Simulation summary

At the r2SCAN level, LiCu$_6$O$_8$ [P$\bar{1}$] (remark: the magnetic order is undecided) shows a max. atomic moment of 0.45 μB, a saturation magnetization of 0.07 T, a magnitude of the spin polarisation of the Fermi-level density of states of 57 % and a ferromagnetic stabilization energy relative to the lowest competing magnetic order of -13 meV per magnetic atom.
According to r2SCAN, Fe5Al4Si [P4/mmm] has a max. atomic moment of 2.56 μB, a saturation magnetization of 0.26 T, a magnitude of the spin polarisation of the Fermi-level density of states of 22 % and a ferromagnetic stabilization energy relative to the lowest competing magnetic order of -42 meV per magnetic atom.
According to r2SCAN, RuTaO$_4$ [P$\bar{4}$2$_1$m] has a max. atomic moment of 0.47 μB, a saturation magnetization of 0.00 T and a ferromagnetic stabilization energy relative to the lowest competing magnetic order of -12 meV per magnetic atom.
At the r2SCAN+U level, Mg$_3$Ge$_3$V$_2$O$_{12}$ [C2/c] (remark: the magnetic order is undecided) shows a max. atomic moment of 1.54 μB, a saturation magnetization of 0.00 T and a ferromagnetic stabilization energy relative to the lowest competing magnetic order of -1 meV per magnetic atom.
At the r2SCANh level, Li2CoO3 [C2/m] shows a max. atomic moment of 0.85 μB, a saturation magnetization of 0.00 T and a ferromagnetic stabilization energy relative to the lowest competing magnetic order of -3 meV per magnetic atom.
According to r2SCAN+rVV10, SrNi$_2$Zn$_3$ [P4/nmm] has a max. atomic moment of 0.06 μB, a saturation magnetization of 0.00 T, a magnitude of the spin polarisation of the Fermi-level density of states of 0.00 % and a ferromagnetic stabilization energy relative to the lowest competing magnetic order of -25 meV per magnetic atom.
According to r2SCAN+U, FeAsO$_4$ [I$\bar{4}$] has a max. atomic moment of 3.84 μB, a saturation magnetization of 0.00 T and a ferromagnetic stabilization energy relative to the lowest competing magnetic order of -10.6 meV per magnetic atom. Measurements on FeAsO4 (P21/c) find an ordered moment of 4.01 μB (for Fe, 4.2 K, time-of-flight neutron powder diffraction).
According to r2SCAN, Fe$_2$Co$_3$NiAl$_2$ [Pn$\bar{3}$m] has a max. atomic moment of 3.08 μB, a saturation magnetization of 1.37 T, a magnitude of the spin polarisation of the Fermi-level density of states of 11 % and a ferromagnetic stabilization energy relative to the lowest competing magnetic order of 139.4 meV per magnetic atom.
At the r2SCAN+rVV10 level, Cs$_2$NaGdH$_4$F$_2$ [Imm2] (remark: the magnetic order is undecided) shows a max. atomic moment of 6.82 μB, a saturation magnetization of 0.43 T and a ferromagnetic stabilization energy relative to the lowest competing magnetic order of 0.0 meV per magnetic atom.
At the r2SCAN level, Ba$_2$Ti$_2$Si$_2$O [I4/mmm] shows a max. atomic moment of 0.25 μB, a saturation magnetization of 0.03 T, a magnitude of the spin polarisation of the Fermi-level density of states of 38 % and a ferromagnetic stabilization energy relative to the lowest competing magnetic order of 10 meV per magnetic atom.
According to r2SCAN, InZr$_6$Sn$_{16}$RuO$_{48}$ [P$\bar{3}$1m] (remark: the magnetic order is undecided) has a max. atomic moment of 1.57 μB, a saturation magnetization of 0.04 T and a ferromagnetic stabilization energy relative to the lowest competing magnetic order of 0.0 meV per magnetic atom.
According to r2SCAN, PaFe$_4$B [P6/mmm] has a max. atomic moment of 2.65 μB, a saturation magnetization of 0.00 T, a magnitude of the spin polarisation of the Fermi-level density of states of 0.00 % and a ferromagnetic stabilization energy relative to the lowest competing magnetic order of -15 meV per magnetic atom.
According to r2SCAN+rVV10, Na2La2Th5 [P-3m1] (remark: the magnetic order is undecided) has a max. atomic moment of 0.12 μB, a saturation magnetization of 0.01 T and a magnitude of the spin polarisation of the Fermi-level density of states of 0.00 %.
At the r2SCAN+rVV10 level, Mn$_3$Re$_2$O$_{10}$ [R$\bar{3}$m] shows a max. atomic moment of 3.72 μB, a saturation magnetization of 0.00 T and a ferromagnetic stabilization energy relative to the lowest competing magnetic order of -92 meV per magnetic atom.
At the r2SCAN+rVV10 level, Mg$_2$TiO$_2$N [I4/mmm] shows a max. atomic moment of 0.32 μB, a saturation magnetization of 0.00 T, a magnitude of the spin polarisation of the Fermi-level density of states of 0.00 % and a ferromagnetic stabilization energy relative to the lowest competing magnetic order of -14 meV per magnetic atom.
According to r2SCAN+rVV10, tetragonal Th3UC4 [P4/mmm] has a max. atomic moment of 1.09 μB, a saturation magnetization of 0.00 T, a magnitude of the spin polarisation of the Fermi-level density of states of 0.00 % and a ferromagnetic stabilization energy relative to the lowest competing magnetic order of -15.2 meV per magnetic atom.
According to r2SCAN, cubic CeMn7Pt24 [Pm-3m] has a max. atomic moment of 4.13 μB, a saturation magnetization of 0.78 T, a magnitude of the spin polarisation of the Fermi-level density of states of 17 % and a ferromagnetic stabilization energy relative to the lowest competing magnetic order of 14 meV per magnetic atom.
At the r2SCAN+rVV10 level, SnNb$_7$S$_{16}$ [Pmma] shows a max. atomic moment of 0.22 μB, a saturation magnetization of 0.00 T and a ferromagnetic stabilization energy relative to the lowest competing magnetic order of -9 meV per magnetic atom.
At the r2SCAN level, AgSc15O16(SeO3)8 [P1] shows a max. atomic moment of 0.74 μB.
According to r2SCAN, orthorhombic perovskite SrRuO$_3$ has a max. atomic moment of 1.13 μB, a saturation magnetization of 0.38 T, a magnitude of the spin polarisation of the Fermi-level density of states of 100 % and a ferromagnetic stabilization energy relative to the lowest competing magnetic order of 81 meV per magnetic atom. When it is measured, the ordered moment is 1.4 μB (perovskite, for Ru, neutron diffraction) and the saturation magnetisation is 0.25 T (orthorhombic, 0 K).
According to r2SCAN, Fe$_5$Al$_6$ [Immm] has a max. atomic moment of 2.47 μB, a saturation magnetization of 0.00 T, a magnitude of the spin polarisation of the Fermi-level density of states of 0.00 % and a ferromagnetic stabilization energy relative to the lowest competing magnetic order of -16 meV per magnetic atom.
At the r2SCAN level, VCo$_2$Zn [Fm$\bar{3}$m] shows a max. atomic moment of 1.35 μB, a saturation magnetization of 0.00 T and a magnitude of the spin polarisation of the Fermi-level density of states of 0.00 %.
According to r2SCAN+U, trirutile NiSb$_2$O$_6$ has a max. atomic moment of 1.71 μB, a saturation magnetization of 0.00 T and a ferromagnetic stabilization energy relative to the lowest competing magnetic order of -6 meV per magnetic atom. Experiment gives it an ordered moment of 1.6 μB (for Ni, 1.5 K, neutron powder diffraction).
According to r2SCAN+rVV10, Sr$_{24}$MoSi$_7$O$_8$ [Pm] has a max. atomic moment of 4.13 μB, a saturation magnetization of 0.00 T and a ferromagnetic stabilization energy relative to the lowest competing magnetic order of -160 meV per magnetic atom.